{"compound": "ScSe3Si", "space_group": "#162", "method": "r2SCAN+D3(BJ)", "bulk modulus B [GPa]": 31}
{"compound": "uzonite (As4S5)", "method": "HSE12s", "computed lowest direct bandgap [eV]": 2.941}
{"compound": "AgCuBrI", "space_group": "P3m1", "method": "DFT-r2SCAN", "conduction-band effective mass [m_0]": 0.20}
{"compound": "ordered Mg0.4Cd0.6Se0.6Te0.4", "space_group": "#160", "method": "DFT-r2SCAN", "V/N [A^3/atom]": 30.4}
{"compound": "Cu3N", "space_group": "Pm-3m", "method": "WC", "remark": "doubtful: the gap is so narrow that the bands may be crossed or inverted", "computed bandgap [eV]": 0.11, "measured": "optical gap 1.92 eV (anti-ReO3, UV-vis absorption)"}
{"compound": "PtS2Se2Ta", "space_group": "#6", "method": "HSE06+D3(BJ)", "density of states within about 0.2 eV of the Fermi energy [states/eV per atom]": 0.379}
{"compound": "BaScO6I", "space_group": "P312", "system": "on the lattice of BaGdO6I", "method": "DFT-HSE06", "computed bandgap [eV]": 3.59}
{"compound": "Au5Li", "space_group": "#189", "method": "DFT-PBEsol", "remark": "without LO-TO splitting", "highest Γ-point phonon frequency [cm-1]": 304}
{"compound": "Nb8Ni3Pd", "space_group": "#12", "method": "DFT-r2SCAN", "bulk modulus B [GPa]": 191}
{"compound": "Ba3As2Sb", "space_group": "P-62m", "system": "-3.6% biaxial strain in the (10-10) plane, other dimensions held", "method": "DFT-HSE06", "computed bandgap [eV]": 0.79}
{"compound": "CaC2-type BaO2", "method": "DFT-HSE06", "V/N [A^3/atom]": 16.5, "measured": "volume 16.52 Å³/atom (diffraction)"}
{"compound": "LiP2S6V", "space_group": "#13", "method": "rev-vdW-DF2", "remark": "not the ground state", "E_f [eV atom⁻¹]": -0.71}
{"compound": "Ta16AlGa", "space_group": "C2/m", "system": "at 7.5 GPa", "method": "DFT-PBEsol", "density of states within about 0.4 eV of the Fermi energy [states/eV per atom]": 0.914}
{"compound": "AuCoMgTa", "space_group": "#99", "method": "DFT-r2SCAN", "density of states within about 0.2 eV of the Fermi energy [states/eV per atom]": 0.768, "average electron speed at the Fermi level [10⁵ m/s]": 3.339}
{"compound": "ordered Ta2Se0.25S0.75", "space_group": "#107", "method": "r2SCAN+rVV10", "density of states within about 0.4 eV of the Fermi energy [states/eV per atom]": 0.491}
{"compound": "FeIr4In3", "space_group": "P4/mmm", "system": "+2.4% biaxial strain in the (001) plane", "method": "DFT-PBEsol", "a [angstrom]": 4.320, "cell length c [angstrom]": 6.814, "crystal density [g/cm^3]": 15.27, "average nearest-neighbor distance [angstrom]": 2.725, "shortest Ir–neighbor distance in the first coordination shell [angstrom]": 2.698, "maximum first-shell bond length around iridium [angstrom]": 3.055}
{"compound": "antiperovskite GeOSr3", "space_group": "#62", "method": "DFT-HSE06", "remark": "doubtful: the k-mesh, or the interpolation on it, may be too coarse", "computed lowest direct bandgap [eV]": 0.860}
{"compound": "Pt3Sb4Sr2Zn", "space_group": "#115", "method": "DFT-PBEsol", "V/N [A^3/atom]": 23.1}
{"compound": "GdPd2P2", "space_group": "I4/mmm", "method": "DFT-r2SCAN", "density of states within about 0.2 eV of the Fermi energy [states/eV per atom]": 0.255, "spin polarization near the Fermi level [%]": -2.65, "largest local magnetic moment (spin contribution) [μ_B]": 6.781}
{"compound": "Al4Pd2Sc3", "space_group": "#174", "method": "rMS-RPBEl", "density of states within about 0.2 eV of the Fermi energy [states/eV per atom]": 0.368}
{"compound": "Ru2Sc3Zn4", "space_group": "#12", "method": "DFT (LDA)", "remark": "doubtful: it includes the strain energy of another functional's geometry", "E_f [eV atom⁻¹]": -0.33}
{"compound": "Al3CoCu3", "space_group": "#160", "method": "EAM (force field)", "remark": "doubtful: it relaxed to a cell whose proportions differ from the given one's by over 8%; without LO-TO splitting", "highest Γ-point phonon frequency [cm-1]": 290}
{"compound": "Co6Ge6Ti", "space_group": "#191", "system": "-0.75% uniaxial strain along [0001]", "method": "optB88-vdW", "computed bandgap [eV]": 0.00}
{"compound": "AgAu3Ga4O8", "space_group": "R-3m", "method": "MACE-MPA-0 (machine-learned potential)", "lowest zone-centre optic mode frequency (negative when imaginary) [cm-1]": 60.05}